Computed values

At the PBEsol level, BaPbGe$_2$O$_6$ in P4/mmm shows a lattice constant a of 3.887 Å, a lattice constant c of 7.754 Å, a density of 8.301 g/cm³, a mean distance to the nearest neighbour of 2.093 Å and a mean distance from Pb to its 12 nearest neighbours of 2.729 Å. At the r²SCAN+D3(BJ) level, P on the S site (site 1 of 3) in TaWS$_3$Se in P3m1 (x_P = 8.33%) shows a lattice constant a of 3.285 Å, a lattice constant c of 12.41 Å, a mean distance from the doped site to its 3 nearest neighbours of 2.444 Å and a change in volume per atom of 0.210 %. At the PBEsol level, fergusonite LaNbO$_4$ shows a lattice constant a of 7.249 Å, a lattice constant b of 11.43 Å and a lattice constant c of 5.158 Å. In experiments on it, a = 5.558, b = 11.529, c = 5.201 Å (monoclinic fergusonite, 300 K, I2/a setting, powder XRD, on the paper's own axes). According to PBE, θ-Al2O3 in C2/m has a lattice constant a of 11.95 Å, a lattice constant b of 2.945 Å and a lattice constant c of 5.679 Å. Experiment gives Al2O3 (C2/m) a = 11.854, b = 2.904, c = 5.622 Å (neutron powder diffraction, on the paper's own axes). At the PBEsol level, IrGa3 in P42/mnm shows a lattice constant a of 6.497 Å, a lattice constant c of 6.592 Å, a density of 9.582 g/cm³, a mean distance to the nearest neighbour of 2.446 Å and a shortest distance between two atoms of 2.445 Å. Measurements on it find a = 6.462, c = 6.569 Å (powder XRD). According to r2SCAN, YAl2 in Fd-3m has a lattice constant a of 7.854 Å. Experimentally, YAl2 (Fd-3m) has a = 7.864 Å (X-ray diffraction). According to PBE, C on the N site (site 2 of 6) in GaAl$_5$N$_6$ in Cm (site fraction 1/18) has a lattice constant a of 11.54 Å, a lattice constant b of 3.163 Å, a lattice constant c of 7.412 Å, a mean distance from the doped site to its 4 nearest neighbours of 1.974 Å and a change in volume per atom of 0.987 %. At the PBE level, Au on the Ru site in L21 Ru$_2$FeSi (site fraction 1/16) shows a lattice constant a of 5.931 Å, a mean distance from the doped site to its 8 nearest neighbours of 2.650 Å and a change in volume per atom of 1.415 %. According to PBEsol, Pd on the Pt site in CoPtSi$_2$ in Pmn2$_1$ (site fraction 1/8) has a lattice constant a of 3.410 Å, a lattice constant b of 5.250 Å, a lattice constant c of 5.875 Å, a mean distance from the doped site to its 10 nearest neighbours of 2.563 Å and a change in volume per atom of -0.191 %. According to PBEsol, Pd$_2$LiBi in P4/mmm has a lattice constant a of 3.405 Å, a lattice constant c of 5.896 Å, a density of 10.42 g/cm³, a mean distance to the nearest neighbour of 2.781 Å and a shortest distance between two atoms of 2.737 Å. At the r2SCAN level, S on the P site (site 4 of 4) in GaAl$_5$P$_4$Sb$_2$ in P1 (site fraction 1/8) shows a lattice constant a of 4.040 Å, a lattice constant b of 6.577 Å, a lattice constant c of 10.70 Å, a mean distance from the doped site to its 4 nearest neighbours of 2.490 Å and a change in volume per atom of 0.369 %. According to PBE, CeNi2SiGe in I4mm has a lattice constant a of 4.088 Å, a lattice constant c of 9.656 Å, a density of 7.372 g/cm³, a mean distance to the nearest neighbour of 2.490 Å and a shortest distance between two atoms of 2.313 Å. According to PBEsol, ScInAlN$_3$ in P3m1 has a lattice constant a of 3.119 Å, a lattice constant c of 7.600 Å, a density of 5.933 g/cm³, a mean distance to the nearest neighbour of 2.169 Å and a shortest distance between two atoms of 2.108 Å. According to rev-vdW-DF2, Ni2SbTe2 in P63/mmc has a lattice constant a of 3.920 Å and a lattice constant c of 15.68 Å. Measurements on it find a = 3.903, c = 15.634 Å (diffraction). According to r2SCAN, NbRuCuAl in Pmmm has a lattice constant a of 3.097 Å, a lattice constant b of 4.248 Å and a lattice constant c of 4.402 Å. According to PBEsol, LaFe$_2$Ge$_2$ in I4/mmm has a lattice constant a of 4.090 Å, a lattice constant c of 10.03 Å, a density of 7.838 g/cm³, a mean distance to the nearest neighbour of 2.505 Å and a shortest distance between two atoms of 2.328 Å. As measured, it has a = 4.11, c = 10.581 Å (CeAl2Ga2 type). According to PBE, Cl on the S site in HgAl$_2$S$_4$ in P$\bar{4}$2m (x_Cl = 6.25%) has a lattice constant a of 5.231 Å, a lattice constant c of 6.166 Å, a mean distance from the doped site to its 3 nearest neighbours of 2.647 Å and a change in volume per atom of 3.755 %. At the PBEsol level, Nb2CuAl in Pmmm shows a lattice constant a of 2.823 Å, a lattice constant b of 3.991 Å and a lattice constant c of 5.485 Å. At the PBEsol level, P on the Se site in Mg$_2$Zn$_2$S$_3$Se in P3m1 (site fraction 1/4) shows a lattice constant a of 3.913 Å, a lattice constant c of 12.95 Å, a mean distance from the doped site to its 4 nearest neighbours of 2.322 Å and a change in volume per atom of -0.904 %. According to PBE, Cd$_2$Zn$_3$S$_5$ in R3m has a lattice constant a of 3.973 Å, a lattice constant c of 49.28 Å, a density of 4.298 g/cm³, a mean distance to the nearest neighbour of 2.408 Å and a shortest distance between two atoms of 2.346 Å. At the r²SCAN+D3(BJ) level, orpiment (As$_2$S$_3$) in P2$_1$/c shows a lattice constant a of 4.281 Å, a lattice constant b of 9.609 Å, a lattice constant c of 12.17 Å, a density of 3.475 g/cm³, a mean distance to the nearest neighbour of 2.265 Å and a β of the conventional cell of 110.1 °. As measured, As2S3 (P21/c) has a = 4.22, b = 9.57, c = 11.46 Å (monoclinic layered orpiment, powder XRD, on the paper's own axes) and a density of 3.48 g/cm³ (orpiment, specific gravity). At the r2SCAN level, S on the As site (site 4 of 4) in Ga$_3$Al$_2$PAs$_4$ in R3m (x_S = 6.25%) shows a lattice constant a of 3.983 Å, a lattice constant c of 48.57 Å, a mean distance from the doped site to its 4 nearest neighbours of 2.463 Å and a change in volume per atom of -0.189 %. According to PBEsol, Fe substituting for Si (6-fold site) in γ-Si3N4 in Fd-3m (4.17% Fe) has a lattice constant a of 7.774 Å, a mean distance from the doped site to its 6 nearest neighbours of 1.936 Å and a change in volume per atom of 0.326 %. According to PBEsol, LiZnP in F-43m has a lattice constant a of 5.661 Å. In experiments on it, a = 5.755 Å (MgAgAs type).